First-principles data

Compound, Symmetry, Case, Method, Remark, Theoretical direct band gap [eV], expt.
monoclinic SnHfO4, "P2/c, No. 13", -3.6% biaxial strain in the (010) plane, rev-vdW-DF2, -, 3.249, -
orthorhombic ZrPbO3, "Amm2, No. 38", -, DFT (PBEsol), -, 2.828, -
tetragonal PbLi2GeS4, "I-4, No. 82", -, LAK, -, 2.251, -
trigonal CuScS2, "P3m1, No. 156", at 1.5 GPa, GW (G0W0@LDA), -, 2.661, CuScS2 (P3m1) at ambient pressure: smallest direct gap = 2.3 eV (optical absorption)
monoclinic ordered Hf0.5Zr0.5O2, "Pc, No. 7", "+1.6% biaxial strain in the (001) plane, other dimensions held", HSE06@PBE, -, 6.119, -
KBiZr2O6, Pmm2, at 7.5 GPa, optB88-vdW, -, 3.901, -
trigonal MoSSe, "P-3m1, No. 164", -, GW (G0W0@LDA), doubtful, 1.992, -
monoclinic Zn2Mg5O7, "C2/m, No. 12", -, DFT (PBEsol), -, 3.603, -